Simulation summary

1. Mg4Sn3 in Immm, at 0.5 GPa: r²SCAN (remark: doubtful: the k-mesh, or the interpolation on it, may be too coarse) lattice constant a 3.261 Å, lattice constant b 4.320 Å, lattice constant c 22.91 Å, shortest distance from Mg to its first shell of neighbours 3.070 Å, longest distance from Mg to its first shell of neighbours 3.328 Å
2. Hf4NbC5 in I4/m: r²SCAN lattice constant a 7.278 Å, lattice constant c 4.607 Å, density 11.80 g/cm³, mean distance to the nearest neighbour 2.286 Å
3. MgPd4Zn3 in P4/mmm: r²SCAN lattice constant a 4.119 Å, lattice constant c 6.737 Å, density 9.388 g/cm³, mean distance to the nearest neighbour 2.645 Å
4. Ga3Pt5 in Pbam, -2% uniaxial strain along [001]: r²SCAN lattice constant a 5.576 Å, lattice constant b 11.03 Å, lattice constant c 3.866 Å, density 16.55 g/cm³, mean distance to the nearest neighbour 2.576 Å, shortest distance from Ga to its first shell of neighbours 2.552 Å
5. AgZnZr in P-62m: r²SCAN lattice constant a 6.674 Å, lattice constant c 4.259 Å, density 8.021 g/cm³, mean distance to the nearest neighbour 2.690 Å, shortest distance from Ag to its first shell of neighbours 2.611 Å, longest distance from Ag to its first shell of neighbours 2.915 Å
6. C7H7IN2O in P-1, at 2 GPa: HSE06+D3 lattice constant a 5.482 Å, lattice constant b 7.300 Å, lattice constant c 9.351 Å, density 2.367 g/cm³, mean distance to the nearest neighbour 1.171 Å, mean distance from the O site to its first shell of neighbours 1.255 Å
7. In2OTi6 in Fm-3m: r²SCAN lattice constant a 8.340 Å, density 6.102 g/cm³, mean distance to the nearest neighbour 2.343 Å
8. EuO6SrTi2 in I-42m, at 6 GPa: PBEsol lattice constant a 5.396 Å, lattice constant c 7.781 Å, density 6.323 g/cm³, mean distance to the nearest neighbour 2.052 Å, shortest distance from Sr to its first shell of neighbours 2.536 Å, longest distance from Sr to its first shell of neighbours 2.939 Å
9. CH7P7O4 in Pc: rVV10 lattice constant a 3.824 Å, lattice constant b 8.646 Å, lattice constant c 17.05 Å, density 1.785 g/cm³, mean distance to the nearest neighbour 1.503 Å, β of the conventional cell 98.22 °
10. Br4Si in C2/c, at 8 GPa: HSE06+D3 lattice constant a 11.03 Å, lattice constant b 4.963 Å, lattice constant c 9.863 Å, density 4.785 g/cm³, mean distance to the nearest neighbour 2.161 Å, mean distance from the Si site to its 4 nearest neighbours 2.161 Å [measured: Br4Si (cubic, Pa-3) at ambient pressure: density 3.292 g/cm³ (194 K)]
11. La2NiO4 in I4/mmm: r²SCAN (remark: not the ground state) lattice constant a 3.885 Å, lattice constant c 12.48 Å, density 7.059 g/cm³, mean distance to the nearest neighbour 2.130 Å, shortest distance from Ni to its first shell of neighbours 1.942 Å, longest distance from Ni to its first shell of neighbours 1.942 Å [measured: a = 3.869, c = 12.646 Å (diffraction); La2NiO4 (Fmmm): density 7.02 g/cm³ (powder, 298 K, from literature cell parameters, X-ray density)]
12. As2Sb2Te3 in Pm: r2SCAN+D3(BJ) lattice constant a 7.158 Å, lattice constant b 4.148 Å, lattice constant c 13.82 Å, density 6.385 g/cm³, mean distance to the nearest neighbour 2.833 Å, β of the conventional cell 100.4 °
13. BaCuMg in P4/nmm, -2% biaxial strain in the (001) plane: r²SCAN lattice constant a 4.267 Å, lattice constant c 9.858 Å, density 4.167 g/cm³, mean distance to the nearest neighbour 2.926 Å, shortest distance from Mg to its first shell of neighbours 2.713 Å, longest distance from Mg to its first shell of neighbours 3.017 Å
14. CsK5P2 in P3m1: r²SCAN lattice constant a 5.720 Å, lattice constant c 10.42 Å, density 2.195 g/cm³, mean distance to the nearest neighbour 3.355 Å
15. BaYAgTe3 in Cmcm: PBEsol lattice constant a 4.448 Å, lattice constant b 14.81 Å, lattice constant c 11.27 Å, density 6.414 g/cm³, mean distance to the nearest neighbour 2.924 Å [measured: a = 4.477, b = 14.856, c = 11.336 Å (diffraction, on the paper's own axes)]
16. AuBaP2Rh in I-4m2: PBEsol (remark: doubtful) lattice constant a 4.144 Å, lattice constant c 11.92 Å